## alpha-VIr (Cmmm)
AM05 results
mean atomic volume: 13.3 Å^3/atom
experiment: volume = 13.67 Å³/atom (diffraction)

## rhombohedral LiBaB$_9$O$_{15}$ (R$\bar{3}$c), on the r2SCAN structure
DD-r²SCANH with spin-orbit coupling results
theoretical E$_{gap}$: 9.90 eV

## ilmenite NaBiO3 (R-3), on the r2SCAN structure
CAM-B3LYP results
theoretical minimum direct energy gap: 5.47 eV

## B2 HfRu (Pm$\bar{3}$m)
revPBE results
cell parameter a: 3.263 Å
experiment: a = 3.233 Å (diffraction)

## orthorhombic Ba$_2$HgS$_5$ (Pnma)
r²SCAN0 results
mean atomic volume: 28.0 Å^3/atom
experiment: volume = 27.67 Å³/atom (293 K, diffraction)

## L21 Pd$_2$ZrIn
BEEF-vdW results
mean atomic volume: 18.5 Å^3/atom

## CoF2 (P42/mnm)
vdW-DF3-opt2 results
elastic stiffness c33: 198 GPa
elastic stiffness c44: 34.7 GPa
elastic stiffness c66: 83.7 GPa

## rock-salt AgCl (Fm-3m)
r²SCAN-L results
theoretical E$_{gap}$: 1.28 eV
experiment: band gap = 3.2 eV (rock-salt, 300 K, indirect)

## AlB2-type ZrB2 (P6/mmm)
optB86b-vdW results
mean atomic volume: 10.2 Å^3/atom
experiment: volume = 10.18 Å³/atom (diffraction)

## γ-copper(I) iodide (F$\bar{4}$3m), on the r2SCAN+rVV10 structure
PBE0 results
theoretical minimum direct energy gap: 3.38 eV
experiment: band gap = 3.1 eV (approximate value)

## tetragonal PdPb$_2$ (I4/mcm)
revTPSS results
mean atomic volume: 22.9 Å^3/atom
experiment: volume = 22.95 Å³/atom (diffraction)

## rhombohedral CsGeCl3 (R3m), on the r2SCAN+rVV10 structure
G₀W₀@r²SCAN, plus r²SCAN's shift by spin-orbit coupling results
theoretical minimum direct energy gap: 3.30 eV

## tetragonal Hf$_3$Si$_2$ (P4/mbm)
PET-MAD (a learned potential that was trained on r²SCAN), at its own relaxed structure and not DFT's results
enthalpy of formation: -0.85 eV per atom

## monoclinic TlAsS$_2$ (P2$_1$/c)
BLYP results
remark: it relaxed far from the starting structure
mean atomic volume: 36.6 Å^3/atom
experiment: volume = 25.65 Å³/atom (diffraction)

## tetragonal Ti$_2$Ag (I4/mmm)
B3LYP results
mean atomic volume: 17.6 Å^3/atom

## grossular garnet Ca$_3$Al$_2$Si$_3$O$_{12}$
r2SCAN meta-GGA results
elastic stiffness c44: 105 GPa
elastic stiffness c66: 105 GPa
experiment: C44 = 102.9 GPa (grossular garnet, single crystal, 300 K)